Simulation summary

We ran r2SCAN+U on delafossite CrPdO2 and found that its pressure dependence ∂νi/∂P of the highest-frequency vibration is 4.7 cm-1/GPa, its Grueneisen coefficient of the highest-lying vibrational mode is 1.20, its minimum Grüneisen coefficient of vibrational modes with wavenumbers of at least 50 cm-1 is 0.3 and its bulk modulus is 177 GPa.
We ran DFT (r2SCAN) on ZnMg2Se2S in Cmc21, orthorhombic and found that its pressure dependence ∂νi/∂P of the highest-frequency vibration is 10.5 cm-1/GPa, its Grueneisen coefficient of the highest-lying vibrational mode is 1.79, its minimum Grüneisen coefficient of vibrational modes with wavenumbers of at least 50 cm-1 is -1.3 and its bulk modulus is 58 GPa.
We ran r2SCAN+U on MoBaF6 in P-1, triclinic and found that its pressure dependence ∂νi/∂P of the highest-frequency vibration is 3.0 cm-1/GPa, its Grueneisen coefficient of the highest-lying vibrational mode is 0.21, its minimum Grüneisen coefficient of vibrational modes with wavenumbers of at least 50 cm-1 is 0.15 and its bulk modulus is 43 GPa.
We ran DFT (r2SCAN) on GaCuS2 in Pmn21, orthorhombic and found that its pressure dependence ∂νi/∂P of the highest-frequency vibration is 5.6 cm-1/GPa, its Grueneisen coefficient of the highest-lying vibrational mode is 1.07, its minimum Grüneisen coefficient of vibrational modes with wavenumbers of at least 50 cm-1 is -0.8 and its bulk modulus is 78 GPa. When GaCuS2 (chalcopyrite, I-42d) is measured, the bulk modulus is 94 GPa.
When InPdLa in P-62m, hexagonal is calculated with DFT (r2SCAN), the pressure dependence ∂νi/∂P of the highest-frequency vibration is 4.2 cm-1/GPa, the Grueneisen coefficient of the highest-lying vibrational mode is 2.10, the minimum Grüneisen coefficient of vibrational modes with wavenumbers of at least 50 cm-1 is 1.3 and the bulk modulus is 80 GPa.
We ran DFT (r2SCAN) on Zr6N in P-31m and found that its pressure dependence ∂νi/∂P of the highest-frequency vibration is 4.8 cm-1/GPa, its Grueneisen coefficient of the highest-lying vibrational mode is 1.11, its minimum Grüneisen coefficient of vibrational modes with wavenumbers of at least 50 cm-1 is 0.3 and its bulk modulus is 112 GPa.
When Zn2Tm in Imma, orthorhombic is calculated with DFT (r2SCAN), the pressure dependence ∂νi/∂P of the highest-frequency vibration is 4.2 cm-1/GPa, the Grueneisen coefficient of the highest-lying vibrational mode is 1.59, the minimum Grüneisen coefficient of vibrational modes with wavenumbers of at least 50 cm-1 is 0.7 and the bulk modulus is 79 GPa.
When Ni2BaP4 in Immm, orthorhombic is calculated with DFT (r2SCAN), the pressure dependence ∂νi/∂P of the highest-frequency vibration is 8.1 cm-1/GPa, the Grueneisen coefficient of the highest-lying vibrational mode is 1.89, the minimum Grüneisen coefficient of vibrational modes with wavenumbers of at least 50 cm-1 is -0.43 and the bulk modulus is 107 GPa.
When MoP in I41md is calculated with DFT (r2SCAN), the pressure dependence ∂νi/∂P of the highest-frequency vibration is 2.4 cm-1/GPa, the Grueneisen coefficient of the highest-lying vibrational mode is 1.22, the minimum Grüneisen coefficient of vibrational modes with wavenumbers of at least 50 cm-1 is 1.22 and the bulk modulus is 229 GPa. When MoP (WC-type hexagonal, P-6m2) is measured, the bulk modulus is 213 GPa (powder, 300 K, high-pressure synchrotron XRD).
We ran r2SCAN+rVV10 on BiSbF8 in P21/m and found that its pressure dependence ∂νi/∂P of the highest-frequency vibration is 3.8 cm-1/GPa, its Grueneisen coefficient of the highest-lying vibrational mode is 0.20, its minimum Grüneisen coefficient of vibrational modes with wavenumbers of at least 50 cm-1 is -0.5 and its bulk modulus is 36 GPa.
We ran DFT (r2SCAN) on CaRb2H4 in I4/mmm, tetragonal and found that its pressure dependence ∂νi/∂P of the highest-frequency vibration is 82.1 cm-1/GPa, its Grueneisen coefficient of the highest-lying vibrational mode is 1.34, its minimum Grüneisen coefficient of vibrational modes with wavenumbers of at least 50 cm-1 is 0.03 and its bulk modulus is 19 GPa.
We ran DFT (r2SCAN) on triclinic WCuO4 in P-1, triclinic and found that its pressure dependence ∂νi/∂P of the highest-frequency vibration is 1.6 cm-1/GPa, its Grueneisen coefficient of the highest-lying vibrational mode is 0.15 and its bulk modulus is 87 GPa. As measured, WCuO4 (P-1) has a bulk modulus of 139 GPa (triclinic cuproscheelite, high-pressure powder x-ray diffraction).